Computed values

DFT (r2SCAN) predicts that VNi5 (space group Cmmm) has a volume of 10.7 Å³ per atom. RPA@PBEsol gives LiCrSe<sub>2</sub> (space group R-3m) (remark: doubtful: it includes the strain energy of another functional's geometry) a formation energy of -1.01 eV per atom. DFT (r2SCAN) predicts that Ni<sub>8</sub>N (space group Fm-3m) (alternating spin-up and spin-down (111) planes) has a magnetic moment of 0.00 μB per atom. DFT (r2SCAN) predicts that K<sub>2</sub>CdGe (space group Cmcm) (remark: doubtful: the gap is so narrow that the bands may be inverted) has an electron effective mass of 0.57 electron masses. hybrid DFT (HSE06) predicts that Nb<sub>5</sub>Ni<sub>2</sub> (space group I4/mmm) has a volume of 15.8 Å³ per atom. DFT (r2SCAN) gives Zr<sub>2</sub>Co<sub>2</sub>Sn (space group P4/mbm) (+1.5% [001] uniaxial strain) a density of states within about 0.2 eV of the Fermi level of 0.794 states/eV per atom, an energy relative to the unstrained cell of 1.408 meV/atom and a uniaxial stress, positive in tension of 1.712 GPa. DFT (r2SCAN) gives Ni<sub>5</sub>AgCu<sub>4</sub>Al<sub>2</sub> (space group Cm) a density of 8.383 g/cm³, a mean distance to the nearest neighbour of 2.460 Å, a lattice constant a of 12.99 Å, a lattice constant b of 3.724 Å, a lattice constant c of 6.822 Å and a β of the conventional cell of 121.6 °. Experiment gives FeO (Fm-3m) an ordered moment of 4.03 μB (for Fe, for the composition Fe₀.₉₉O, at 8 K, by neutron diffraction, on a powder). DFT (PBEsol) predicts that FeO (space group P6<sub>3</sub>/mmc) (parallel spin configuration) has a density of states within about 0.4 eV of the Fermi level of 0.638 states/eV per atom, a spin polarisation near the Fermi level of -85.15 % and a largest spin moment on one atom of 3.582 μB. Experiment gives Ni0.5Pt0.5 (alloy, Fm-3m) an ordered moment of 0.28 μB (for Ni, magnetic diffuse neutron scattering). DFT (LDA) gives L10 NiPt a density of states within about 0.2 eV of the Fermi level of 1.751 states/eV per atom, a mean Fermi velocity of 2.933 10⁵ m/s, a spin polarisation near the Fermi level of -25.12 % and a largest spin moment on one atom of 0.494 μB. DFT (r2SCAN) gives Ag<sub>2</sub>CuGeSe<sub>2</sub>Te<sub>2</sub> (space group P1) (remark: doubtful: it includes the strain energy of another functional's geometry) a formation energy of -0.11 eV per atom. PET-OMAD-S (machine-learned potential) predicts that NaPbSb (space group P6<sub>3</sub>mc) has a bulk modulus of 24 GPa. WC gives TiPdSi<sub>2</sub> (space group P4/mmm) (biaxially strained by +1% in the (001) plane) a calculated band gap of 0.00 eV.